monoclinic Al₂SiO₂N₂ (space group P2/m, No. 10) by HSE06 -> theoretical energy gap 5.02 eV [measured: Al2SiO2N2 (beta-sialon, P63/m): band gap 5.0 eV (ceramic)]
monoclinic Ag₅Zn₂Fe₃O₁₀ (space group C2/m, No. 12), substrate: MgO(111) by r2SCAN -> in-plane strain for the best simple epitaxial match to (111)-oriented MgO 15.3 %, area of the smallest interface cell matching the MgO(111) substrate to within 2% 38 Å²
rhombohedral Li₂HfTeO₆ (space group R3, No. 146) by HSE06 -> E_form -2.19 eV/atom
monoclinic Cs₂PbSn (space group C2, No. 5) by r2SCAN -> magnetization M 0.00 Bohr magnetons per atom
RhB (space group P63/mmc) by r2SCAN -> E_form -0.43 eV/atom
tetragonal ZrNbTe (space group P4/nmm, No. 129) by r2SCAN+rVV10 -> magnetization M 0.00 Bohr magnetons per atom
orthorhombic CdClF (space group Imma, No. 74) by r2SCAN -> mass per unit volume 4.32 g cm⁻³, cohesive energy Ec 2.97 eV/atom
hexagonal Ba₂PbCl₆ (space group P6̄2m, No. 189) by DD-RSH-CAM with spin-orbit coupling -> theoretical energy gap 5.40 eV
orthorhombic Ba₂PdO₃ (space group Immm, No. 71) by r2SCAN -> E_form -2.20 eV/atom
Mg2NiMn3O8 (space group C2/m), element: Mn by r2SCAN+U+V (U and V by linear response) -> highest r2SCAN+U+V on-site magnetic moment 3.46 μB
tetragonal CaGd₂CBr₃ (space group I4₁22, No. 98) by r2SCAN+rVV10 -> spin polarisation of the current along its most favourable direction 0.0 %, maximum altermagnetic spin splitting 0.00 eV, mean altermagnetic band splitting 0.000 eV, energy of the lowest non-altermagnetic order relative to the lowest altermagnetic order -39.1 meV per magnetic atom
tetragonal AcTh₂PS₄ (space group I4/mcm, No. 140) by r2SCAN+rVV10 -> magnetization M 0.00 Bohr magnetons per atom
hexagonal NiPd₂Bi₂ (space group P6̄m2, No. 187) by r2SCAN -> theoretical energy gap 0.00 eV
Fe(OH)2F (space group Cc) by r2SCAN -> maximum altermagnetic spin splitting 0.15 eV, mean altermagnetic band splitting 0.036 eV, energy of the lowest non-altermagnetic order relative to the lowest altermagnetic order 41.7 meV per magnetic atom
NaZnN (space group I4/mmm) by r2SCAN -> V/N 17.0 Å³ per atom
Na4MgSi2Se6 (space group C2) by HSE06 -> theoretical energy gap 3.75 eV [measured: band gap 2.85 eV (monoclinic)]
orthorhombic RbMnWBr₆ (space group Pmma, No. 51) by r2SCAN+U+rVV10 -> theoretical direct band gap 2.58 eV
triclinic Fe₅CoP₂ (space group P1, No. 1) by r2SCAN -> E_form -0.27 eV/atom
tetragonal Cs₂CrH₅ (space group P4/mmm, No. 123) by r2SCAN -> V/N 20.9 Å³ per atom
P3O4F5 (space group P1) by r2SCAN+D4 -> V/N 14.2 Å³ per atom
LiNiScV2O8 (space group Cm) by r2SCAN+U -> magnetization M 0.00 Bohr magnetons per atom
trigonal GeSi₂H (space group P3̄m1, No. 164) by r2SCAN+rVV10 -> mass per unit volume 2.91 g cm⁻³, formation energy with respect to competing phases 44 meV/atom, cohesive energy Ec 3.96 eV/atom
monoclinic CaEu₄N₃ (space group C2/m, No. 12) by r2SCAN -> V/N 21.5 Å³ per atom
NaFe2VS4 (space group Cm), transition: Néel by r2SCAN+rVV10 fit to orders, Monte Carlo -> Néel temperature from energy mapping 108 K